Calculated properties

When orthorhombic PtInSn (Pmmn, #59) is calculated with PET-OMat-S (machine-learned potential), the volume is 22.9 Å³ per atom. When tetragonal Ba2YTaO6 (P4/mmm, #123) is calculated with CHGNet 0.3.0 (machine-learned potential), the volume is 15.7 Å³ per atom. When orthorhombic In4Te2SeS (Fmm2, #42) (ε_biax = -1% in the (010) plane) is calculated with PBEsol, the volume is 27.7 Å³ per atom. We ran rigid-ion Morse (force field) on rhombohedral ZnSnO3 (R3c, #161) and found that its volume is 11.0 Å³ per atom. We ran PBE+U on Cr2SeO4F2 (C2/c) and found that its volume is 13.7 Å³ per atom. We ran PBE on CsRbZrCl6 (F-43m) and found that its volume is 33.1 Å³ per atom. We ran LDA on HfSi5N8 (Pm) and found that its volume is 11.2 Å³ per atom. We ran rVV10 on orthorhombic AlB3N4 (Imm2, #44) and found that its volume is 10.3 Å³ per atom. We ran PBE on rhombohedral Cs6OCl4 (R-3c, #167) (ε_biax = -1% in the (0001) plane) and found that its volume is 40.4 Å³ per atom. When unstrained Cs6OCl4 (R-3c) is measured, the volume is 38.18 Å³/atom (diffraction). When rhombohedral Zr3VC2N2 (R3m, #160) is calculated with PBEsol, the volume is 11.3 Å³ per atom. We ran PET-OMat-S (machine-learned potential) on orthorhombic Sc3CoB2C2 (Imm2, #44) (ε_biax = +1% in the (010) plane) and found that its volume is 12.1 Å³ per atom. We ran SevenNet-l3i5 (machine-learned potential) on diamond-cubic Ge (Fd-3m) and found that its volume is 23.8 Å³ per atom. As measured, it has a volume of 22.63 Å³/atom (diffraction). When rhombohedral NaAuBr2 (R-3m, #166) is calculated with PET-OMat-S (machine-learned potential), the volume is 26.2 Å³ per atom. We ran MACE-MPA-0 (machine-learned potential) on orthorhombic CuAlSiO4 (I212121, #24) (at 3 GPa) and found that its volume is 11.0 Å³ per atom. When MgZnO2 (P3m1) (-0.75% uniaxial strain along [0001]) is calculated with PBEsol, the volume is 11.8 Å³ per atom. We ran rSCAN on hexagonal TaAl (P-6m2, #187) and found that its volume is 17.1 Å³ per atom. We ran SevenNet-l3i5 (machine-learned potential) on monoclinic GeSi2O6 (C2, #5) (ε_biax = +2.4% in the (001) plane) and found that its volume is 14.2 Å³ per atom. When orthorhombic TaWMo4P6 (Pmm2, #25) (ε_biax = +0.8% in the (010) plane) is calculated with PBEsol, the volume is 14.5 Å³ per atom. When tetragonal TaNbRu2 (P4mm, #99) (at 2 GPa) is calculated with PET-MAD-S 1.6 (machine-learned potential), the volume is 15.7 Å³ per atom. When Au2CuSn3 (C2/m) (-2% uniaxial strain along [010]) is calculated with PBE, the volume is 22.2 Å³ per atom. We ran PBE+D3(BJ) on rhombohedral Bi2Sb2Se3Te3 (R3m, #160) (ε_biax = +1% in the (0001) plane) and found that its volume is 30.0 Å³ per atom. When rhombohedral BiAlO3 (R3m, #160) is calculated with PBE+D3(BJ), the volume is 13.0 Å³ per atom. When Zn5S2Se2Te (R3m) (+0.8% biaxial strain in the (0001) plane) is calculated with PBEsol, the volume is 22.4 Å³ per atom. When orthorhombic BaSrPdO3 (Imm2, #44) (at 6 GPa) is calculated with MACE-MPA-0 (machine-learned potential), the volume is 15.9 Å³ per atom.